First-principles data

DFT-LDA predicts that CePt (Pm-3m) has a density of states within about 0.2 eV of the Fermi level of 3.197 states/eV per atom, a mean Fermi velocity of 1.812 10⁵ m/s, a spin polarisation near the Fermi level of 47.72 % and a largest spin moment on one atom of 0.544 μB.
In the lab, Pd3Mn (I4/mmm) shows an ordered moment of 4 μB (powder, for Mn, neutron diffraction). DFT (PBEsol) predicts that D023 Pd₃Mn has a density of states within about 0.2 eV of the Fermi level of 0.944 states/eV per atom, a spin polarisation near the Fermi level of 1.41 % and a largest spin moment on one atom of 3.859 μB.
r2SCAN meta-GGA gives tungsten boride (WB₄) (Immm) a density of states within about 0.2 eV of the Fermi level of 0.077 states/eV per atom.
rVV10 predicts that indium telluride (In₃Te₄) (R3̄m) (-3% strain applied along the [0001] axis) has a density of states within about 0.2 eV of the Fermi level of 0.298 states/eV per atom, an energy relative to the unstrained cell of 2.823 meV/atom and a uniaxial stress, positive in tension of -0.858 GPa.
DFT (PBEsol) gives RhNi3Pd2 (P4/mmm) a density of states within about 0.2 eV of the Fermi level of 1.657 states/eV per atom, a spin polarisation near the Fermi level of -40.80 % and a largest spin moment on one atom of 0.737 μB.
r2SCAN meta-GGA gives NiAl₃ intermetallic (Pmmm) a density of states within about 0.2 eV of the Fermi level of 0.380 states/eV per atom and a mean Fermi velocity of 7.850 10⁵ m/s.
rev-vdW-DF2 gives NbSSe (P3m1) a density of states within about 0.2 eV of the Fermi level of 0.938 states/eV per atom.
vdW-DF gives Zr₂CoZn intermetallic (P4/mmm) (remark: not the ground state; doubtful) a density of states within about 0.2 eV of the Fermi level of 0.814 states/eV per atom and a mean Fermi velocity of 3.038 10⁵ m/s.
SG4 predicts that LuPt₂Al₂ intermetallic (P4/nmm) (-2% strain applied along the [110] axis) has a density of states within about 0.2 eV of the Fermi level of 0.448 states/eV per atom, an energy relative to the unstrained cell of 3.726 meV/atom and a uniaxial stress, positive in tension of -3.537 GPa.
optPBE-vdW gives AuAg intermetallic (P2₁/m) (lattice parameters set to AuIn values) a density of states within about 0.2 eV of the Fermi level of 0.301 states/eV per atom.
r2SCAN-L gives calcium aluminum bromide (CaAlBr₆) (Fm3̄m) a density of states within about 0.2 eV of the Fermi level of 0.989 states/eV per atom.
DFT (PBEsol) predicts that Lu₅SbBi₄ (I4/m) (lattice parameters set to Y₅SbBi₄ values) has a density of states within about 0.2 eV of the Fermi level of 0.158 states/eV per atom.